Simulation summary

anatase TiO₂ in I4₁/amd, +1% uniaxial deformation along [110] by r2SCAN meta-GGA (remark: without LO-TO splitting) -> highest zone-center phonon frequency 635 cm⁻¹ [measured: unstrained TiO2 (anatase, I41/amd): highest zone-centre phonon = 639 cm⁻¹ (powder, Raman)]
ZrNb2W3 in P4/mmm by r2SCAN meta-GGA -> lowest optical phonon at the zone centre (negative if imaginary) 59.80 cm⁻¹